DFT results

Sc₃Ni₂Si₄ (No. 12)
functional: DFT (r2SCAN)
volume per atom: 15 A^3/atom

C₁₈H₁₀Cl₂O₂S₂ (No. 2), under 2 GPa pressure
functional: r2SCAN+D3(BJ)
remark: doubtful
hole effective mass (harmonic mean over directions): 3.631 m_e

SrScNi₂Ga₂ (No. 164)
functional: hybrid DFT (HSE06)
bulk elastic modulus: 68 GPa

La₄InGa₃O₁₂ (No. 2)
functional: hybrid DFT (HSE06)
calculated smallest direct gap: 5.110 eV
G_H: 78.41 GPa
Young's modulus E in the Hill approximation: 204.0 GPa
Poisson's ratio (Voigt–Reuss–Hill average): 0.301
v_L (polycrystal): 6.190 km s⁻¹
aggregate shear-wave velocity V_S: 3.305 km s⁻¹

Sn₃NbS₃Se₅ (No. 156)
functional: MACE-MPA-0 (machine-learned potential)
remark: doubtful: it includes the strain energy of another functional's geometry
enthalpy of formation: -0.4 eV atom⁻¹

TlNiAlF₆ (No. 149), (0001) plane strained biaxially by +3.6%, remaining dimensions unchanged
functional: DFT (r2SCAN)
magnetic moment: 0.2 μB per atom

NaScAg₂Cl₆ (No. 146), under 6 GPa pressure
functional: DFT (PBEsol)
bulk elastic modulus: 62 GPa

SrNiCuAu (Pm)
functional: DFT (PBEsol)
volume per atom: 20 A^3/atom

BaCoSe₂O₈ (No. 148), up-up-down spin configuration
functional: B1WC
highest spin magnetic moment among all atomic sites: 2.685 μ_B
energy referenced to the solution from a parallel initial spin alignment: 1.854 meV per Co atom

CeNi2P2 (I4/mmm), +0.8% biaxial strain in the (100) plane
functional: DFT (PBEsol)
remark: doubtful: the average over energy may be far from the value at the Fermi level itself, and can even change the other way
density of electronic states g(E) within roughly 0.2 eV on either side of the Fermi level: 1.079 states/eV per atom

Rb₂NaAuH₆ (No. 139)
functional: DFT (LDA)
calculated smallest direct gap: 1.740 eV

K₂CdGe (No. 63)
functional: DFT (LDA)
G_H: 11.58 GPa
Young's modulus E in the Hill approximation: 29.51 GPa
Poisson's ratio (Voigt–Reuss–Hill average): 0.274
v_L (polycrystal): 3.210 km s⁻¹
aggregate shear-wave velocity V_S: 1.791 km s⁻¹
θ_D from the mean sound velocity: 190.5 K

Ti₇W₅ (No. 65), biaxially strained by -1.5% in the (001) plane
functional: DFT (r2SCAN)
volume per atom: 16 A^3/atom

C₇H₁₀O₅ (No. 1)
functional: rVV10
calculated energy band gap: 4.5 eV

silver gallium telluride (No. 38), -2.4% strain applied along the [010] axis
functional: PET-MAD-S 1.6 (machine-learned potential)
volume per atom: 31 A^3/atom
measured: unstrained AgGaTe2 (I-42d): volume 29.51 Å³/atom (diffraction)

In₃Ga₄AlAs₈ (No. 6)
functional: evGW0@r2SCAN
calculated energy band gap: 0.8 eV

Ni7Sb (Fm-3m)
functional: DFT (r2SCAN)
density of electronic states g(E) within roughly 0.2 eV on either side of the Fermi level: 1.125 states/eV per atom
spin polarization around the Fermi energy: -64.67 %
highest spin magnetic moment among all atomic sites: 0.862 μ_B

Sr₂RhAl (No. 160)
functional: AM05
calculated energy band gap: 0.0 eV

ordered Ge₀.₇₅Sn₀.₂₅ (No. 225)
functional: hybrid DFT (HSE06)
density of electronic states g(E) within roughly 0.2 eV on either side of the Fermi level: 0.621 states/eV per atom

Ag₂TaNbO₆ (No. 146)
functional: DFT (PBEsol)
enthalpy of formation: -1.9 eV atom⁻¹

Sr₄AuZn₃ (No. 25), biaxially strained by -1% in the (001) plane
functional: hybrid DFT (HSE06)
density of electronic states g(E) within roughly 0.2 eV on either side of the Fermi level: 0.674 states/eV per atom
strain energy per atom: 0.675 meV per atom
⟨σ_∥⟩ (tension positive): -0.418 GPa

GdCuAl₄Ge₂ (No. 166)
functional: PET-OMat-S (machine-learned potential)
enthalpy of formation: -0.3 eV atom⁻¹

MnCrF₅ (No. 15)
functional: HSEsol
calculated energy band gap: 3.6 eV

Rb₂TeBr₂Cl₂I₂ (No. 12), -3% strain applied along the [010] axis
functional: DFT (r2SCAN)
calculated energy band gap: 1.9 eV